{"formula": "Cl4 F4 K1 Rb3", "sg": "Amm2, No. 38", "xc": "r²SCAN", "atomic volume [Å^3/atom]": 24.1}
{"formula": "MgCdPt2In2", "sg": "P-4m2", "case": "+1% biaxial strain in the (001) plane", "xc": "PET-OMAD-S (machine-learned potential)", "atomic volume [Å^3/atom]": 21.3}
{"formula": "KRhTe2", "sg": "P-3m1", "xc": "HSE06", "atomic volume [Å^3/atom]": 28.0}
{"formula": "ScMoN3", "sg": "Ama2", "case": "+1.5% biaxial strain in the (100) plane", "xc": "r2SCAN+rVV10", "atomic volume [Å^3/atom]": 13.2}
{"formula": "F2 Lu2 O1 Se1", "sg": "R-3m, No. 166", "case": "+2% (11-20) biaxial strain", "xc": "SevenNet-l3i5 (machine-learned potential)", "atomic volume [Å^3/atom]": 15.1}
{"formula": "Ir-Ga compound IrGa2", "sg": "Fm-3m, No. 225", "xc": "AM05+SOC", "atomic volume [Å^3/atom]": 16.8, "measured": "IrGa2 (Cmcm): volume 15.32 Å³/atom (diffraction)"}
{"formula": "S2 Se3 Zn5", "sg": "I-4m2, No. 119", "xc": "r²SCAN", "atomic volume [Å^3/atom]": 21.4}
{"formula": "indium aluminum arsenide In2Al3As5", "sg": "I-4m2, No. 119", "case": "under an applied pressure of 4 GPa", "xc": "HSE06", "atomic volume [Å^3/atom]": 23.7}
{"formula": "O5 S1 Sc2 Sr3", "sg": "P4/mmm, No. 123", "xc": "r²SCAN", "atomic volume [Å^3/atom]": 16.2}
{"formula": "MgSc3Ag2", "sg": "P4/mmm", "xc": "PBEsol", "atomic volume [Å^3/atom]": 20.4}
{"formula": "θ-Al2O3", "case": "under uniaxial strain of -1.5% in the [010] direction", "xc": "MS-B86bl", "atomic volume [Å^3/atom]": 9.5, "measured": "unstrained Al2O3 (C2/m): volume 9.37 Å³/atom (diffraction)"}
{"formula": "potassium rubidium chloride K3RbCl4", "sg": "Cmmm, No. 65", "xc": "r2SCAN+D4", "atomic volume [Å^3/atom]": 32.1}